{"formula": "hausmannite (Mn3O4)", "xc": "PBE0", "highest phonon at Γ with LO-TO splitting [cm⁻¹]": 726}
{"formula": "orthorhombic OsB2", "xc": "r2SCAN+D4", "lattice constant a [Å]": 2.869, "lattice constant b [Å]": 4.672, "lattice constant c [Å]": 4.067, "measured": "a = 4.684, b = 2.871, c = 4.075 Å (on the paper's own axes)"}
{"formula": "orthorhombic Ca2CuO3", "sg": "Immm", "xc": "HSE06+D3", "remark": "in its own antiferromagnetic order", "net moment [μB/atom]": 0.0}
{"formula": "tetragonal Sm2Ti2O5S2", "sg": "I4/mmm", "xc": "vdW-DF-cx", "volume [Å³/atom]": 15, "measured": "volume = 15.22 Å³/atom (diffraction)"}